When GaNi2Ti (Fm-3m) is measured, the formation enthalpy is -170 kJ/mol (298 K, direct reaction calorimetry).
Q: What does HSE06 give for tetragonal GaNi2Ti (space group P4/mmm, no. 123) (remark: doubtful: it includes the strain energy of another functional's geometry)?
A: The formation energy from the elements is -0.44 eV/atom.

Task: estimate the r²SCAN result for KLiZnTe2 (space group C2/m).
Answer: formation energy from the elements -0.99 eV/atom

Task: estimate the PBEsol result for triclinic SrAsP2 (space group P-1, no. 2).
Answer: formation energy from the elements -0.63 eV/atom

Q: What does r2SCAN+D3(BJ)-ATM give for tetragonal AuLaO (space group P4/nmm, no. 129)?
A: The formation energy from the elements is -2.41 eV/atom.

Task: estimate the SOGGA result for monoclinic NiCoRu (space group C2/m, no. 12) (remark: doubtful: it includes the strain energy of another functional's geometry).
Answer: formation energy from the elements 0.17 eV/atom

Q: What does SG4 give for Zr4Pt2Pd2AlGa3 (space group Imm2) (remark: doubtful: it includes the strain energy of another functional's geometry)?
A: The formation energy from the elements is -0.87 eV/atom.

Task: estimate the LDA result for monoclinic Zn8Hg2S2Te5Se3 (space group C2, no. 5).
Answer: formation energy from the elements -0.47 eV/atom

Task: estimate the r²SCAN result for tetragonal TiMg (space group P4/nmm, no. 129).
Answer: formation energy from the elements 0.02 eV/atom

Task: estimate the PBEsol result for monoclinic Sc5SbSe5 (space group C2/m, no. 12).
Answer: formation energy from the elements -1.59 eV/atom

Task: estimate the r²SCAN result for rhombohedral RuPdF6 (space group R-3, no. 148).
Answer: formation energy from the elements -1.77 eV/atom

Task: estimate the PBEsol result for AgGa3Al (space group P63mc).
Answer: formation energy from the elements -0.01 eV/atom

Q: What does HSE06 give for orthorhombic In5Ag (space group Cmmm, no. 65) (remark: doubtful: it includes the strain energy of another functional's geometry)?
A: The formation energy from the elements is 0.02 eV/atom.